Calculated properties

Q: What does GGA-PBE give for CeO (cerium monoxide) (#225)?
A: The mean Fermi velocity is 1.734 10⁵ m/s.

Q: What does GGA-PBE give for phi-AgIn2 (I4/mcm)?
A: The density of states within about 0.2 eV of the Fermi level is 0.424 states/eV per atom.

Q: What does r²SCAN give for ScGaAl2N4 (#6)?
A: The static dielectric constant is 10.0.

Task: estimate the HSE result for B3PAsSb (#8).
Answer: theoretical smallest direct gap 1.683 eV

Task: estimate the RPBE result for a nanosheet of ordered Cd0.75Zn0.25I2.
Answer: theoretical band gap 2.42 eV

Task: estimate the PBE0 result for Lu4Ti3O12 (R-3).
Answer: theoretical band gap 5.00 eV

Task: estimate the GGA-PBEsol result for K4SrSe2I2 (#123).
Answer: lowest optical phonon at the zone centre (negative if imaginary) -63.18 cm⁻¹

Q: What does GGA-PBEsol give for ordered SnSe0.5S0.5 (#123)?
A: The theoretical band gap is 0.00 eV.

Q: What does r²SCAN give for Sc2InN3 (#164)?
A: The elastic constant C33 is 402.4 GPa, the elastic constant C44 is 108.1 GPa, the Poisson's ratio (Hill average) is 0.237, the longitudinal speed of sound in a polycrystal is 8.086 km/s, the transverse speed of sound in a polycrystal is 4.749 km/s and the elastic Debye temperature is 688.6 K.

Task: estimate the GGA-PBE result for ScAlO3 (scandium aluminate) (#155) (biaxially strained by -0.75% in the (10-10) plane).
Answer: energy relative to the unstrained cell 1.371 meV/atom and mean in-plane stress, positive in tension -2.681 GPa

Q: What does r²SCAN give for WSeS (tungsten sulfoselenide) (#187) (remark: doubtful: it includes the strain energy of another functional's geometry)?
A: The formation energy is -0.74 eV/atom.

Task: estimate the DFT-LDA result for HfZrS3Se (#156) (remark: doubtful: the gap is so narrow that the bands may be inverted).
Answer: hole mass (harmonic mean over directions) 0.275 m_e

Task: estimate the revPBE result for rock-salt ScSb (Fm-3m).
Answer: bulk modulus 63 GPa
As measured, it has a bulk modulus of 58 GPa (powder, synchrotron X-ray diffraction under pressure).

Q: What does Stillinger-Weber (force field) give for ordered ZnSe0.5S0.5 (#115)?
A: The lowest optical phonon at the zone centre (negative if imaginary) is 138.7 cm⁻¹.

Task: estimate the PBE+U result for AgCd3VO6 (#167).
Answer: volume 13.5 Å³/atom

Q: What does DFT-LDA give for orthorhombic nickel monosilicide (#62)?
A: The density of states within about 0.4 eV of the Fermi level is 0.266 states/eV per atom.

Q: What does GGA-PBEsol give for Tl2SiF6 (Fm-3m) (-1% biaxial strain in the (111) plane)?
A: The volume is 16.4 Å³/atom.

Task: estimate the GGA-PBEsol result for ordered Hf0.5Zr0.5O2 (#88) (under uniaxial strain of +1.6% in the [001] direction) (remark: doubtful).
Answer: hole mass (harmonic mean over directions) 1.276 m_e

Task: estimate the PET-OMat-S (machine-learned potential) result for Si3Ge2Sn (#156) (under biaxial strain of +3.6% in the (0001) plane, other dimensions fixed).
Answer: lowest optical phonon at the zone centre (negative if imaginary) 55.03 cm⁻¹

Task: estimate the r²SCAN result for Ag5CuSn2 (#25) (under biaxial strain of -3% in the (100) plane, other dimensions fixed).
Answer: density of states within about 0.2 eV of the Fermi level 0.261 states/eV per atom

Q: What does SevenNet-l3i5 (machine-learned potential) give for RuWO5 (#38) (remark: without LO-TO splitting)?
A: The highest zone-center phonon is 838 cm-1.

Task: estimate the GGA-PBEsol result for Sr2ZrPbO6 (#123).
Answer: volume 14.6 Å³/atom

Task: estimate the GGA-PBEsol result for CsRbGa6 (Cm) (remark: doubtful: the gap is so narrow that the bands may be inverted).
Answer: hole mass (harmonic mean over directions) 0.163 m_e

Q: What does GGA-PBE give for RuIr2 (#38) (with the lattice vectors of RuCo2)?
A: The density of states within about 0.2 eV of the Fermi level is 0.712 states/eV per atom.